Computed values

LDA run on hexagonal CaGa5 in P-6m2 finished: volume per atom = 19.8 Å^3/atom
r2SCAN run on YNbO4 in Cmmm, at 6 GPa finished: volume per atom = 12.8 Å^3/atom; vs observed: YNbO4 (C2/c) at ambient pressure: volume 12.36 Å³/atom (diffraction)
PBEsol run on tetragonal ScGeSe2I in I-4m2 finished: volume per atom = 29.4 Å^3/atom
PET-OMat-S (machine-learned potential) run on InGaSb2 in P3m1 finished: volume per atom = 33.4 Å^3/atom
PBEsol run on tetragonal cadmium gallium oxide (CdGa2O4) in I-4 finished: volume per atom = 14.3 Å^3/atom
PBEsol run on trigonal In2Ga4As5Sb in P3m1, +2% uniaxial strain along [11-20] finished: volume per atom = 25.9 Å^3/atom
rVV10 run on PtSeTe in P3m1, at 0.5 GPa finished: volume per atom = 23.7 Å^3/atom
PBE run on InGaSeTe in Ima2, +0.75% biaxial strain in the (001) plane finished: volume per atom = 29.5 Å^3/atom